{"compound": "WMo", "space_group": "Cmme, no. 67", "system": "(010) in-plane biaxial strain of +1%", "method": "EAM (force field)", "wavenumber of the lowest-lying optical phonon at the Brillouin zone centre (negative if imaginary) [cm-1]": 96.85}
{"compound": "Co2Ni2Pd", "space_group": "R-3m", "method": "DFT-PBEsol", "calculated density [g/cm^3]": 9.927, "mean nearest-neighbour (NN) spacing [angstrom]": 2.450, "a-axis lattice constant [angstrom]": 2.541, "cell length c [angstrom]": 30.67, "⟨d⟩ from the Pd site to its 12 NNs [angstrom]": 2.584}
{"compound": "K2PdC2", "space_group": "P-3m1, no. 164", "observed": "highest zone-centre phonon 1850 cm⁻¹ (powder, Raman)", "method": "DFT-PBEsol", "remark": "without LO-TO splitting", "highest Γ-point phonon frequency [cm-1]": 1830}
{"compound": "cubic RbMgF3", "method": "GW (G0W0@LDA)", "calculated Eg^dir [eV]": 11.25}
{"compound": "VWO5", "space_group": "I4mm", "system": "on the lattice of HfWO5", "method": "DFT-PBEsol", "mean nearest-neighbour (NN) spacing [angstrom]": 1.904, "⟨d⟩ from the V site to its 5 NNs [angstrom]": 1.944}
{"compound": "MoSe2", "system": "sheet, +1% biaxial strain in its plane", "method": "Stillinger-Weber (force field)", "strain energy [meV per atom]": 2.613, "avg. in-plane σ2D (tension > 0) [N/m]": 1.295}
{"compound": "ferroelectric orthorhombic ZrO2", "system": "(001) in-plane biaxial strain of -1%", "method": "rigid-ion Morse (force field)", "strain energy [meV per atom]": 4.521, "mean in-plane stress (negative in compression) [GPa]": -6.437}
{"compound": "ReAu2Cl6", "space_group": "R-3, no. 148", "method": "DFT (LDA)", "remark": "not the ground state", "calculated band gap [eV]": 0.00}
{"compound": "AlAs", "system": "(001) in-plane biaxial strain of -1%", "method": "WC", "hole eff. mass (directional harmonic avg.) [m₀]": 0.233, "strain energy [meV per atom]": 1.574, "mean in-plane stress (negative in compression) [GPa]": -1.109}
{"compound": "Y2Zr2O7 pyrochlore", "system": "(001) in-plane biaxial strain of -2.4%", "method": "DFT-r2SCAN", "volume per atom [Å^3/atom]": 12.7}
{"compound": "FeSb2", "space_group": "I4/mcm, no. 140", "method": "optB86b-vdW", "net magnetic moment μ [μ_B/atom]": 0.00}
{"compound": "Ag3Cu3Sn2", "space_group": "Pmm2, no. 25", "method": "PET-OMAD-S (machine-learned potential)", "remark": "without LO-TO splitting", "highest Γ-point phonon frequency [cm-1]": 192}